Simulation summary

formula	symmetry	case	theory	remark	result	experiment
Sn3SeTe2	P-3m1	-	r2SCAN	-	bulk modulus 47 GPa	-
Hf2WS5Te	P3m1	-	rVV10	without LO-TO splitting	highest zone-center phonon 330 cm⁻¹	-
Pd8Al	I4/mmm	at 6 GPa	MACE-MPA-0 (machine-learned potential)	-	volume 14.7 Å³ per atom	-
WInCl6	F-43m	-	vdW-DF3-opt1	-	formation energy -1.05 eV per atom	-
Ru2FeAl	Fm-3m	parallel spins	WC	-	largest spin moment on one atom 2.649 μB	-
Bi2Te2ICl	P3m1	-	PET-MAD-S 1.6+D3(BJ) (machine-learned potential)	-	formation energy -0.64 eV per atom	-
CaAgGa3	I4mm	-	PBEsol	-	volume 19.7 Å³ per atom	-
ScAgNiGa	F-43m	-	PBEsol	-	formation energy -0.39 eV per atom	-
CsNa2P	R3m	in the CsNa2As lattice	PBEsol	doubtful: the gap is so narrow that the bands may be crossed or inverted	theoretical band gap 0.04 eV	-
Hf3Ge2	P4/mbm	-2.4% biaxial strain parallel to (001)	SG4	-	volume 17.9 Å³ per atom	-
C4H5BrClN3	P-1	at 0.5 GPa	PBEsol+D3(BJ)	doubtful	hole mass (harmonic mean over directions) 1.590 m_e	-
Zr3Se2Te4	P-3m1	(0001)-plane biaxial strain: -2.25%, cell clamped out of plane	HSE06+D3(BJ)	-	density of states within about 0.2 eV of the Fermi level 0.231 states/eV per atom; energy relative to the unstrained cell 9.409 meV/atom; mean in-plane stress, positive in tension -2.593 GPa	-
V3Mo5	P4/mmm	-	r2SCAN	-	reflectance at 589 nm 59.12 %; refractive index at 193 nm 0.822	-
silica	I4_1/amd	ε_[100] = +0.5%, uniaxial	HSE06	-	theoretical smallest direct gap 7.466 eV	unstrained SiO2 (P42/mnm): optical gap 8.75 eV (single crystal, 290 K, optical absorption threshold)
KYO2	P63/mmc	at 10 GPa	HSE06+BSE	-	binding energy of the lowest direct exciton 0.662 eV; energy of the lowest bright exciton 5.344 eV; refractive index at 589 nm with excitons 1.985	-
CaPt6B2	P6/mmm	at 4.5 GPa	PET-OMAD-S (machine-learned potential)	-	volume 15.7 Å³ per atom	-
PbBe3S3Se	Pmm2	-	B3PW91	-	theoretical smallest direct gap 2.145 eV	-
CaAu5Ga2	Immm	in the CaAu5Si2 lattice	HSE06	-	theoretical band gap 0.00 eV	-
MgHg2Pb2Te5	Imm2	-	AM05	-	volume 39.6 Å³ per atom	-
C8H6F3NO	P-1	3 GPa	HSE06+D3(BJ)	-	lowest optical phonon at the zone centre (negative if imaginary) 55.23 cm⁻¹	-
Sc5Co4Pd	P4/mmm	-2% biaxial strain parallel to (001)	PBEsol	-	volume 14.7 Å³ per atom	-
FeGeAl	I4mm	-	WC	doubtful: it includes the strain energy of another functional's geometry	formation energy -0.18 eV per atom	-
Sr3Cr2S8	R-3m	-	PBEsol	-	theoretical band gap 0.00 eV	-
BaSrZn6In	P-3m1	P-3m1 order with 100% unlike pairs	vdW-DF3-opt1	doubtful: it includes the strain energy of another functional's geometry	energy relative to the P3m1 order 0.579 meV/atom	-